Task: estimate the HSE06@PBE result for Ba2ZnBi2 (#72) (+3% biaxial strain parallel to (010), zero out-of-plane strain) (remark: doubtful: the step to a band edge, which was taken from another method's bands, may not hold here).
Answer: computed E_g (direct) 0.761 eV

Task: estimate the PBEsol result for Hf2NbVO8 (Cmm2) (-1% uniaxial strain along [100]).
Answer: cell volume per atom 11.5 Å³/atom

Task: estimate the PBE+U result for Gd3Pt4Au7 (#58).
Answer: net magnetic moment μ 1.54 μB per atom

Task: estimate the PBEsol result for α-cristobalite SiO2 (P41212).
Answer: softest optical mode frequency at q = 0 (negative if unstable) 45.58 cm^-1

Q: What does PBEsol give for Sn2GeSiO8 (P2/m) (+1.5% biaxial strain in the (001) plane)?
A: The conduction-band effective mass is 0.22 mₑ.

Task: estimate the PBEsol result for CdCoTe2 (#8).
Answer: formation energy from the elements 0.03 eV/atom

Q: What does WC give for YPtSn2 (#123) (remark: doubtful)?
A: The Fermi velocity averaged over the Fermi surface is 6.445 10⁵ m/s.

Task: estimate the LDA result for ordered AlP0.5As0.5 (#160) (-0.5% [0001] uniaxial strain).
Answer: cell volume per atom 21.2 Å³/atom

Q: What does PET-OMat-S (machine-learned potential) give for ordered Li9Si1.5Ge2.5 (#156)?
A: The cell volume per atom is 15.3 Å³/atom.

Task: estimate the PBE result for Al2PSb (P3m1) (on the lattice of Al2AsSb).
Answer: mean nearest-neighbour (NN) spacing 2.515 Å and mean distance d_avg of the 4 nearest atoms from the P site 2.512 Å

Task: estimate the rVV10 result for MoRuSe2Te2 (#10) (4 GPa).
Answer: computed band gap E_g 0.00 eV

Q: What does WC give for InGaNSb (#156)?
A: The density of states N(E) averaged over approximately E_F ± 0.2 eV is 0.276 states/eV per atom.

Q: What does PBEsol give for CoZnO2 (#156) (+1.2% (0001) biaxial strain)?
A: The net magnetic moment μ is 0.74 μB per atom.

Q: What does PW91 give for PbB2SiO6 (#148) (remark: doubtful: it includes the strain energy of another functional's geometry)?
A: The formation energy from the elements is -2.24 eV/atom.

Q: What does PBEsol give for NiAs-type SnCu (P63/mmc) (-3% uniaxial strain along [0001])?
A: The cell volume per atom is 18.0 Å³/atom.
As measured, unstrained SnCu (P63/mmc) has a volume of 19.33 Å³/atom (diffraction).

Q: What does LAK give for AlTaCl8 (#3) (remark: doubtful)?
A: The conduction-band effective mass is 4.48 mₑ.